Measurements on Ta3N5 (Cmcm) find a = 3.886, b = 10.212, c = 10.262 Å (diffraction, on the paper's own axes). Measurements on unstrained Ta3N5 (Cmcm) find a density of 9.85 g/cm³. Ta3N5 (tritantalum pentanitride) (space group #63) (biaxial ε∥ = +0.75%, (010) plane) was studied in DFT (r2SCAN), where its lattice constant a equals 3.901 Å, its lattice constant b equals 10.20 Å, its lattice constant c equals 10.38 Å, its density equals 9.863 g/cm³, its mean distance to the nearest neighbour equals 1.997 Å and its shortest distance from N to its first shell of neighbours equals 1.945 Å.

KLaTe2 (space group #160) was studied in PET-MAD-S 1.6 (machine-learned potential), where its lowest optical phonon at the zone centre (negative if imaginary) equals 78.79 cm⁻¹, its mean lattice thermal conductivity at 300 K equals 1.991 W/(m K), its lattice thermal conductivity across the c axis at 300 K equals 2.415 W/(m K), its lattice thermal conductivity along the c axis at 300 K equals 1.145 W/(m K) and its mean lattice thermal conductivity at 300 K with a single isotope of each element equals 2.013 W/(m K).